Compound  Symmetry  Case  Theory  Remark  E_vac − E_CBM [eV]  measured
SnHfS4(110) surface  #74  5.1 Å thick  GGA-PBE  -  4.99  -
silicon dioxide(010) surface  #9  8.8 Å thick  DFT-LDA  -  5.37  SiO2 (phase not stated): electron affinity = 0.9 eV
1T-tin(IV) selenide  #164  ultrathin sheet, 2-layer  rev-vdW-DF2  -  5.56  SnSe2 (P-3m1): electron affinity = 5.18 eV (n-type)
WSSe  #164  ultrathin sheet, 2-layer  optB88-vdW  doubtful  3.47  -
magnesium orthostannate(010) surface  #55  9.8 Å thick  GGA-PBE  -  3.78  -
4H-SiC  P63mc  (10-10) surface, 8.0 Å film, hydrogen-capped  PBE+D3(BJ)  -  2.04  -
BiLaO2I2  #99  ultrathin sheet, 2-layer  HSE06@PBE  doubtful  4.97  -
scandium(III) chloride  -  ultrathin sheet  r2SCAN+D3(BJ)  -  4.23  -
CdH2O2  #164  ultrathin sheet, 4-layer  rev-vdW-DF2  -  2.73  -
AlGaIn2P4(010) surface  #8  6.0 Å thick  GGA-PBEsol  -  4.90  -
Sb2GaP2As  Cm  sheet, 1 layer  PBE+D3(BJ)  doubtful  3.66  -
θ-aluminium oxide(100) surface  #12  5.8 Å thick  GGA-PBE  -  2.84  Al2O3 (phase not stated): electron affinity = 1.92 eV
copper aluminum telluride(110) surface  #122  8.6 Å thick  GGA-PBE  -  4.03  -
GaInSe2  #186  ultrathin sheet, 3-layer  PBE+D3(BJ)  doubtful  4.91  -
hexagonal zinc telluride(10-10) surface  #186  14.8 Å thick  GGA-PBEsol  -  3.58  ZnTe (zincblende, F-43m): electron affinity = 3.53 eV (300 K)
rutile (titania)  -  (100)-oriented surface, 6.9 Å thick  r2SCAN meta-GGA  -  5.69  TiO2 (rutile, P42/mnm): electron affinity = 4 eV
thallous oxide  #166  ultrathin sheet, 4-layer  r2SCAN+D4  -  3.83  -
4H-SnS2  P63mc  sheet, 5 layers  r2SCAN+rVV10  doubtful  5.38  SnS2 (P-3m1): electron affinity = 4.16 eV (single crystal, 300 K, slight surface contamination, possible band bending, XPS and IPES)
Al2NP  P3m1  (11-20) surface, 3.5 Å film  PBE+D3(BJ)  -  3.07  -
Zn4CdSe5(100) surface  #119  6.0 Å thick  DFT-LDA  -  4.09  -
Pt2Sn2Se5S3  -  ultrathin sheet  GGA-PBE  doubtful  4.66  -
AgCuAs2S2  Pmn21  (100) surface, 5.7 Å film  GGA-PBEsol  -  4.00  -
zircon-type lanthanum orthovanadate(100) surface  -  7.5 Å thick  GGA-PBEsol  -  3.93  -
CaH4CdO4  -  neutral vacant hydrogen site (Va_H) (site 1 of 2) in a sheet, supercell size: 20 atoms  GGA-PBE  doubtful  4.54  -
KCNS  Pbcm  (010) surface, 16.4 Å film  GGA-PBE  -  1.76  -
Hf6Se10TeS  -  sheet  GGA-PBEsol  -  5.02  -
Ga3In2As5(11-20) surface  #160  8.3 Å thick  GGA-PBEsol  -  3.97  -
Mo2SeS3  #8  ultrathin sheet, 1L  HSE06@PBE  -  3.60  -
B1 rubidium chloride(001) surface  -  6.5 Å thick  GGA-PBEsol  -  1.23  RbCl (Fm-3m): electron affinity = 0.5 eV (film, photoelectric yield with synchrotron radiation)
zirconium titanate(100) surface  #4  9.7 Å thick  DFT-LDA  -  5.03  -
GeSiO4(001) surface  #14  4.7 Å thick  HSE06@PBE  -  3.33  -
β-germanium(IV) nitride(0001) surface  -  6.2 Å thick  GGA-PBEsol  -  5.04  -